Computed values

In9 La2 Sc1 (P3̄m1, No. 164) by r²SCAN (remark: doubtful: it includes the strain energy of another functional's geometry) => E_form -0.51 eV atom⁻¹
S4 V1 W1 (P6̄m2, No. 187), -3% biaxial strain in (0001), no Poisson relaxation by GGA-PBE => total magnetic moment per atom 0.10 μB per atom
beta-PtI₂ (P2₁/c, No. 14), under +1.5% shear between [100] and [010] by rev-vdW-DF2 => elastic strain energy 0.414 meV atom⁻¹, τ_shear 0.278 GPa
C5 Ge1 Pb6 (P3m1, No. 156) by revPBE => electronic density of states near the Fermi level (within about 0.4 eV) 0.184 states/eV per atom
Cu7 Ni1 (C2/m, No. 12) by GFN1-xTB (tight binding) (remark: without LO-TO splitting) => highest optical phonon frequency at Γ 158 cm^-1
zinc blende AlP (F4̄3m, No. 216), pressurized to 6 GPa by GGA-PBEsol => calculated direct band gap 3.590 eV [measured: AlP (zincblende, F-43m) at ambient pressure: smallest direct gap 3.63 eV (at zone centre, extrapolated to 0 K)]
ordered CsCl₀.₅Br₀.₅ (P4/mmm, No. 123), ε_biax = -3% in the (001) plane by HSE => calculated energy gap 6.34 eV
γ-Ni₂SiO₄, ε_biax = +2.4% in the (111) plane by MACE-MPA-0 (machine-learned potential) => elastic strain energy 13.41 meV atom⁻¹, average in-plane normal stress (+ tensile, − compressive) 8.923 GPa
As3 Ga2 In1 (I4̄m2, No. 119) by GGA-PBEsol (remark: without LO-TO splitting) => highest optical phonon frequency at Γ 250 cm^-1
InAlSb2 (Cm) by WC => E_form 0.00 eV atom⁻¹
L10 PdFe, AFM, alternating (001) planes by GGA-PBEsol => total magnetic moment per atom 0.00 μB per atom [measured: PdFe (disordered fcc, Fm-3m): saturation moment per atom 1.5 μB (298 K, atomically disordered)]
Al4 As7 Ga3 (R3m, No. 160), R3m ordered phase, 29% dissimilar pairs by GFN1-xTB (tight binding) => Hill-averaged shear modulus G_H 28.78 GPa, E_Hill 74.86 GPa, single-crystal elastic constant C11 106.7 GPa, single-crystal elastic constant C12 43.70 GPa, single-crystal elastic constant C13 37.52 GPa, single-crystal elastic constant C33 112.1 GPa
cubic LaAlO₃, +3% strain along the [110] axis, no transverse cell relaxation by PBE0@PBE => calculated direct band gap 5.758 eV [measured: unstrained LaAlO3 (R-3c): band gap 5.6 eV (single crystal, optical measurement)]
O2 Zr1 (Pca2₁, No. 29) by GGA-PBEsol => transverse sound velocity v_t of the polycrystalline aggregate 4.151 km/s, Debye temperature from elastic wave velocities 615.2 K [measured: O2 Zr1 (phase not stated): transverse speed of sound 3660 m/s (ceramic, sample density 5.70 g/cm3)]
Ca6SnGeO2 (P4/mmm), P4/mmm order with 67% unlike pairs by PET-OMat-S (machine-learned potential) => energy relative to the Fm3̄m ordering -1.638 meV atom⁻¹
O6 Ru1 Sn1 Sr2 (C2/m, No. 12), uniaxial strain ∥ [001]: +2% by GGA-PBE => unit-cell parameter a 9.872 Å, lattice constant b 5.642 Å, c-axis length 5.887 Å, volumetric mass density 6.137 g/cm^3, mean nearest-neighbour (NN) spacing 2.129 Å, minimum first-shell coordination distance d_min of Sn 2.078 Å
HgZnSe2 (R3m), +2% biaxial strain in the (0001) plane, other dimensions held by PET-OMat-S (machine-learned potential) => elastic strain energy 6.979 meV atom⁻¹, average in-plane normal stress (+ tensile, − compressive) 1.965 GPa
ordered Cd₀.₅Zn₀.₅O (Pmc2₁, No. 26), ε_biax = +1.5% in the (010) plane by GGA-PBEsol (remark: without LO-TO splitting) => highest optical phonon frequency at Γ 515 cm^-1
bcc Fe (Im-3m) by rev-vdW-DF2 => V/N 11.1 Å^3/atom [measured: volume 11.76 Å³/atom (298 K, diffraction)]
Cs2 Hg1 Se1 (Fm3̄m, No. 225) by r²SCAN => Poisson's ratio from the Hill-averaged bulk and shear moduli 0.281, longitudinal sound velocity v_l (polycrystalline) 2.166 km/s, transverse sound velocity v_t of the polycrystalline aggregate 1.195 km/s, Debye temperature from elastic wave velocities 115.7 K
Pb2ZnSeTe2 (P3m1) by PET-OMat-S (machine-learned potential) => V/N 31.3 Å^3/atom
BaSrHf2O6 (P4/mmm) by LDA => V/N 13.7 Å^3/atom
Al2 Hf1 O6 Sr1 (P4/mmm, No. 123), using the BaAl₂HfO₆ cell parameters by r²SCAN => calculated energy gap 2.47 eV
Fe2 O5 Sr2 (P4/mmm, No. 123), ferromagnetic by GGA-PBEsol => electronic density of states near the Fermi level (within about 0.2 eV) 0.318 states/eV per atom, spin polarization near E_F -74.73 %, maximum local spin moment 3.263 Bohr magnetons [measured: Fe2 O5 Sr2 (Pnma): ordered moment 4.5 μB (for Fe, 77 K)]